## Cr2Sr7H2O9 (Immm, No. 71)
r²SCAN+U+rVV10 results
total magnetic moment per atom: 0.00 μ_B/atom

## TlTaS3 (Cmc21)
HSE06 results
theoretical band gap: 1.55 eV
expt.: TlTaS3 (chain structure of edge-sharing double octahedra, Pnma): band gap = 0.78 eV (powder, optical measurement)

## LaAsTe (Pnma, No. 62)
PBE results
mean atomic volume: 28.9 Å³ per atom
expt.: volume = 28.05 Å³/atom (153 K, diffraction)

## KBF4 (potassium tetrafluoroborate) (P-43m, No. 215)
HSE06 results
heat of formation: -3.13 eV per atom
expt.: KBF4 (Pnma): formation enthalpy = -1887 kJ/mol (single crystal, 298 K, reaction calorimetry)

## LiSi2BO6 (C2, No. 5)
r2SCAN results
ε_elec from r2SCAN: 2.51

## Ni5ZnAl2 (Pmm2)
r2SCAN results
heat of formation: -0.41 eV per atom

## Cd5Na3K2O5F5 (Pmm2, No. 25)
r2SCAN results
heat of formation: -2.02 eV per atom

## SrTe2O7 (Imma)
r2SCAN results
total magnetic moment per atom: 0.00 μ_B/atom

## TaAgRb2S4 (Fddd, No. 70)
HSE06 results
theoretical band gap: 3.51 eV

## ThCdBr6 (P-31c, No. 163)
r2SCAN results
ε_elec from r2SCAN: 3.55

## MgFeGe (P4/nmm)
r2SCAN results
G: 46.1 GPa
elastic modulus: 117 GPa

## GeC4F3 (P2), no spin
r²SCAN+rVV10 results
mean atomic volume: 11.9 Å³ per atom

## IrScLi3O6 (C2, No. 5)
r2SCAN results
mean atomic volume: 10.3 Å³ per atom

## Tc2ZnO6 (P42/mnm, No. 136)
r2SCAN results
heat of formation: -1.57 eV per atom

## Zn2SrP2 (P-3m1, No. 164)
r²SCANh results
heat of formation: -0.86 eV per atom

## La11Co5Zn3 (Cm)
r2SCAN results
density: 6.73 g/cm³
energy of cohesion: 3.80 eV per atom
electronic density of states at the Fermi level N(E_F): 0.83 per eV per atom

## FeNiCuTl2S4 (P4222, No. 93)
HSE06+D3 results
maximum on-site magnetic moment: 3.67 μB
spontaneous magnetization: 0.00 T

## AlInLi2S4 (I-4, No. 82), wavelength: 2090
at 2090 nm, r²SCAN carried to HSE06's gap by Miller's rule results
maximum phase-matched d_eff at 2090 nm: 6.03 pm/V
nonlinear optical figure of merit d²/n³ for phase matching at 2090 nm: 4.389 pm²/V²
powder d_eff (λ = 2090 nm): 5.25 pm/V
largest second-harmonic d coefficient for all-parallel polarisations at a fundamental wavelength of 2090 nm: 7.17 pm/V

## Bi2Si2O7 (P-1, No. 2)
HSE06 results
theoretical direct gap E_g^dir: 4.92 eV

## OsMgLi4O6 (C2, No. 5)
r2SCAN results
mean atomic volume: 8.9 Å³ per atom

## Ir2LuTe4I3 (P-1, No. 2)
r²SCAN+D4 results
mean atomic volume: 34.3 Å³ per atom

## CrVH2 (C2/m, No. 12)
r2SCAN results
G: 63 GPa
elastic modulus: 155 GPa

## CuZr2 (P63/mmc, No. 194)
r2SCAN results
total magnetic moment per atom: 0.48 μ_B/atom

## KFeO2 (potassium ferrite) (Ima2, No. 46)
BEEF-vdW results
maximum on-site magnetic moment: 3.30 μB
spontaneous magnetization: 0.00 T
FM stabilisation energy against the most favourable competing order: -563 meV per magnetic atom
expt.: KFeO2 (Pbca): ordered moment = 3.91 μB (for Fe, neutron powder diffraction)